Crystal & Space group & Case & Theory & Result & experiment \\
\hline
ZrHf$_{2}$N$_{2}$ & #166 & interstitial nitrogen & r²SCAN & binding energy of a single interstitial N atom 3.15 eV; volume change on inserting one N atom 0.0 Å³; total magnetic moment of the cell with one extra N atom relative to the pristine cell 0.00 μB & - \\
Nb$_{12}$Li$_{7}$O$_{24}$ & #2 & neutral oxygen-site vacancy & r²SCAN & ΔM$_{tot}$ per vacancy -0.98 μB & - \\
NiSiO3 & C2/c & - & r²SCAN+U & G 61 GPa; E 157 GPa & - \\
In$_{2}$Hg$_{3}$Te$_{6}$ & #5 & - & HSE06 & calculated smallest direct band-gap energy E$_{g}$,dir 1.00 eV; calculated E$_{g}$^SOC 0.72 eV & In2Hg3Te6 (defect zincblende, F-43m): band gap 0.72 eV (300 K, direct) \\
V$_{6}$Sr$_{8}$O$_{19}$ & #38 & neutral oxygen-site vacancy & r²SCAN & ΔM$_{tot}$ per vacancy 1.03 μB & - \\
BiBa$_{3}$O & #221 & (110) surface plane & the study of adsorption in BEEF-vdW (on RPBE's structures) & BEEF-vdW error estimate for E$_{ads}$(H) 0.15 eV & - \\
MnVO4 & Cmcm & - & r²SCAN & heat of formation -2.32 eV/atom & - \\
NiTbGe$_{2}$ & #63 & - & r²SCAN & volume per atom 17.6 Å^3/atom & volume 17.06 Å³/atom (diffraction) \\